According to r2SCAN meta-GGA, TiNiP [Pnma] has a magnetic moment of 0.0 μB/atom.
According to r2SCAN+U, Bi₂CdMnO₆ [No. 146] has a rigidity modulus of 26 GPa and a tensile modulus of 71 GPa.
According to time-dependent r2SCAN, LiAlSiS₄ [No. 23] has a TDDFT principal electron energy-loss peak position of 18.3 eV.
At the r2SCAN meta-GGA level, Ti₂VTc(331) surface [No. 225] shows an electron work function of 3.9 eV.
According to r2SCAN+rVV10, LaInBiAs(100) surface [No. 11] has an electron work function of 3.6 eV.
At the harmonic phonons in HSE06 (as a correction to r2SCAN's) level, TiGeO₄ [No. 65] shows a lowest HSE06 optical phonon frequency at Γ (negative if imaginary) of 123 cm⁻¹, a HSE06 highest zone-center phonon frequency without the non-analytical correction of 841 cm⁻¹, a phonon ω_min over cell-doubling q (HSE06, < 0 if imaginary) of 104 cm⁻¹, a minimum phonon frequency ω_min from the HSE06 hybrid functional (negative if imaginary, otherwise 0) of 0 cm⁻¹, an upper limit of the phonon spectrum calculated with HSE06 of 854 cm⁻¹ and an average vibrational frequency calculated with the HSE06 hybrid functional of 423 cm⁻¹.
At the G0W0 from r2SCAN (with r2SCAN's spin-orbit coupling added) level, Ca₃As₂O₆ [No. 2] shows a calculated lowest direct energy gap at the G0W0 level including spin–orbit interaction of 5.88 eV and a calculated energy difference between the lowest direct and fundamental quasiparticle gaps (G₀W₀ including spin–orbit coupling) of 0.01 eV.
According to r2SCAN+rVV10, ordered Hg₀.₂₅Zn₀.₇₅Sb₂ [No. 4] has an E_f of 0.0 eV per atom.
At the r2SCAN meta-GGA level, Cu₁₁Zn₃GeS₁₅ [No. 8] shows an E_f of -0.4 eV per atom.
According to r2SCAN meta-GGA, BaS3 [P-421m] (element: Ba) has a minimum frequency of the Γ-point optical and cell-doubling zone-boundary phonons (r2SCAN) of 38 cm⁻¹.
At the Boltzmann equation in PET-MAD, on a structure that the potential relaxed and DFT didn't level, Cs₃LiAg₂Si₃Te₉ [No. 198] (temperature: 300) shows a mean lattice thermal conductivity κL at room temperature (BTE, machine learning potential) of 0.16 W m⁻¹ K⁻¹, a largest eigenvalue of the κl tensor at room temperature (MLIP + BTE) of 0.16 W m⁻¹ K⁻¹, a MLIP-BTE phonon thermal conductivity at room temperature, minimised over all directions of 0.16 W m⁻¹ K⁻¹, a highest-to-lowest directional ratio of lattice thermal conductivity κl at room temperature obtained by solving the BTE with a machine learning potential (MLP) of 1.00, a MLIP-BTE average κ_lat at room temperature with no isotope scattering of 0.16 W m⁻¹ K⁻¹ and an avg. phonon linewidth/frequency (300 K, BTE, ML potential) of 6.02 %.
According to r2SCAN meta-GGA, CoBO₃ [No. 182] has a rigidity modulus of 160 GPa and a tensile modulus of 390 GPa.
At the r2SCAN meta-GGA level, ScZr₄B₄C₃ [No. 156] shows a magnetic moment of 0.0 μB/atom.
According to G0W0 from r2SCAN (with r2SCAN's spin-orbit coupling added), ZnBeS₂ [No. 115] has a calculated lowest direct energy gap at the G0W0 level including spin–orbit interaction of 4.74 eV and a calculated energy difference between the lowest direct and fundamental quasiparticle gaps (G₀W₀ including spin–orbit coupling) of 0.12 eV.
At the AMSET without the carriers' screening of phonons (r2SCAN's bands fitted to HSE06's, with spin-orbit coupling) level, Rb2Na2Sn2Sb2BrCl [R3m] (temperature: 600, bands: hse06, carriers: electrons, doping: 19) shows a Fröhlich scattering rate for electrons in the pristine material at 600 K of 132.1 per ps and a thermoelectric power from AMSET for 10¹⁹ electrons/cm³ at 600 K of -352 μV/K.
At the HSE06 hybrid DFT level, NaLaSn2(P2Se6)(P2S6) [P1] shows a calculated bandgap energy of 2.6 eV.
In experiments on TiSe (Pnma), the volume is 17.56 Å³/atom (diffraction). According to r2SCAN meta-GGA, titanium monoselenide (TiSe) [No. 194] has a mean atomic volume of 17 Å³/atom.
According to Boltzmann equation in PET-MAD, on a structure that the potential relaxed and DFT didn't, Cs₂SnTe₃ [No. 64] (temperature: 300) has a ratio of coherences' conductivity κC to total lattice thermal conductivity at room temperature (Boltzmann equation, machine-learned force field) of 30.49 %, a 4ph share of the total scattering rate of heat-carrying phonons at room temperature (phonon BTE with an ML potential) of 11.2 %, a phonon mean free path at 50% cumulative lattice thermal conductivity at room temperature (BTE, machine-learning potential) of 9.9 nm, a κL along a at room temperature (MLIP, BTE) of 0.39 W m⁻¹ K⁻¹, a lattice contribution to the thermal conductivity along b at room temperature (Boltzmann transport, ML interatomic potential) of 0.30 W m⁻¹ K⁻¹ and a lattice thermal conductivity along [001] at room temperature obtained by solving the BTE with MLIP force constants of 0.33 W m⁻¹ K⁻¹.
According to r2SCAN meta-GGA, Pd2S [P4/mmm] has a crystallographic density Dx of 8.34 g/cm³, a cohesive energy per atom of 3.82 eV per atom and a density of states at the Fermi level of 0.603 per eV per atom.
According to Boltzmann equation in r2SCAN+rVV10, K₄Sr₂₈Sn₁₁Bi₂₈ [No. 195] (temperature: 100) has an isotropic average of the lattice thermal conductivity tensor at 100 K (Boltzmann transport, r2SCAN meta-GGA) of 0.61 W m⁻¹ K⁻¹, a minimum over directions of the lattice thermal conductivity κl at 100 K from r2SCAN Boltzmann transport of 0.61 W m⁻¹ K⁻¹, a κL anisotropy (max/min) at 100 K from the r²SCAN phonon BTE of 1.00, an average phonon linewidth-to-frequency ratio at 100 K from the Boltzmann transport equation with r2SCAN of 1.33 % and a fraction of the phonon thermal conductivity carried by interband tunneling at 100 K (r2SCAN BTE) of 19.15 %.
At the r2SCAN+rVV10 level, PbSn₂Po₂Te(001) surface [No. 139] shows an E_surf of 0.3 J/m².
At the HSE06 hybrid DFT level, Ba2YAlO5 [P21/c] shows a calculated smallest direct band-gap energy Eg,dir of 5.37 eV.
According to r2SCAN meta-GGA, SrLa₂O₂(O₂)₂ [No. 12] has a rigidity modulus of 45 GPa and a tensile modulus of 119 GPa.
According to Boltzmann equation in PET-OMat, on a structure that the potential relaxed and DFT didn't, dysprosium stannate (Dy₂Sn₂O₇) [No. 227] (temperature: 300) has a mean lattice thermal conductivity κL at room temperature (BTE, machine learning potential) of 2.49 W m⁻¹ K⁻¹, a largest eigenvalue of the κl tensor at room temperature (MLIP + BTE) of 2.49 W m⁻¹ K⁻¹, a MLIP-BTE phonon thermal conductivity at room temperature, minimised over all directions of 2.49 W m⁻¹ K⁻¹, a highest-to-lowest directional ratio of lattice thermal conductivity κl at room temperature obtained by solving the BTE with a machine learning potential (MLP) of 1.00, a MLIP-BTE average κ_lat at room temperature with no isotope scattering of 2.50 W m⁻¹ K⁻¹ and an avg. phonon linewidth/frequency (300 K, BTE, ML potential) of 4.65 %.